Calculated properties

Measurements on SiO2 (rutile type, P42/mnm) find a bulk modulus of 306 GPa (single crystal, Brillouin scattering). r2SCAN+rVV10 predicts that silica in P2 has a bulk modulus B<sub>0</sub> of 28 GPa.
r²SCAN gives Cu2PtRuO5 in P-1 a net magnetization of 0.01 μB/atom.
r2SCAN+rVV10 gives SnSb<sub>2</sub>O<sub>7</sub> in Cmmm a formation energy of -1.43 eV per atom.
r2SCAN+rVV10 predicts that Sn<sub>3</sub>S<sub>5</sub> in P2<sub>1</sub>/m has a formation energy of -0.51 eV per atom.
r²SCAN predicts that Cu<sub>9</sub>Ge in P2<sub>1</sub>/m has a volume of 11.8 A^3/atom.
r2SCAN+rVV10 predicts that AgLiTe in I-4c2 (NSP calculation) has a volume of 22.0 A^3/atom.
r²SCAN gives the (110) GaFeIr<sub>2</sub> surface in Fm-3m a work function Φ of 5.02 eV.
r2SCAN, at 300 K with vibrations predicts that Rh4SbTe3 in P63/mmc has an equilibrium volume at 300 K (r2SCAN + phonons) of 20.00 A^3/atom.
r2SCAN+rVV10 predicts that the (102) surface of AgHg2InTe4 in I-4 has a specific surface energy of 0.33 J/m^2.
r²SCAN gives the (110) surface of MoSi in P4/nmm a work function Φ of 4.50 eV.
AFQMC on the volume (against r2SCAN) predicts that ThScAu2InSn in P-4m2 has an auxiliary-field quantum Monte Carlo correction to the volume of -2.3 %.
r²SCAN predicts that K3Cu8Co2S8 in I4/mmm has a volume of 17.6 A^3/atom.
r2SCAN+rVV10 gives Cu<sub>2</sub>PF in P-1 a formation energy of -0.82 eV per atom.
r2SCAN+rVV10 predicts that the (010) Sn<sub>2</sub>K<sub>2</sub>Se<sub>3</sub> surface in Pmmn has a specific surface energy of 0.16 J/m^2.
r²SCAN gives MgMn4Ge3 in Cmcm a volume of 15.1 A^3/atom.
r²SCAN predicts that YGeRuO<sub>6</sub> in P312 has a volume of 11.9 A^3/atom.
HSE gives Ba5Ti2Re2O13 in Cmcm a volume of 13.7 A^3/atom.
r²SCAN predicts that C14 Ni<sub>3</sub>Ta<sub>2</sub>Si has a largest atom-resolved magnetic moment of 0.57 μ_B, a volume magnetization μ<sub>0M</sub> of 0.44 T, a Fermi-level spin polarization magnitude of 5 % and a ferromagnetic stabilization energy relative to the lowest competing magnetic order of 17 meV per magnetic atom.
r²SCAN predicts that Mn2FeCo in P4mm has a volume of 12.3 A^3/atom.
r²SCAN gives CoGa6O in P2 a volume of 15.2 A^3/atom.
r²SCAN predicts that GaZn<sub>3</sub>Mn<sub>4</sub> in Im-3m has a modulus of rigidity of 44 GPa and a Young's modulus of elasticity of 112 GPa.
a test of r2SCAN's magnetic order (no splitting calculated) gives chromium(II) orthosilicate in Fddd (remark: not an altermagnet) a HSE06-calculated average altermagnetic (AM) splitting of opposite-spin bands of 0.000 eV.
r2SCAN+U predicts that In<sub>3</sub>NiO<sub>6</sub> in P-1 has a crystal density of 6.91 g cm⁻³ and an energy above the lowest-energy combination of other phases of 51 meV/atom.
a fit to the RPA's screening (on r2SCAN's bands) predicts that Y<sub>2</sub>SbS<sub>3</sub> in P-3m1 has a reciprocal screening length of 1.21 Å⁻¹.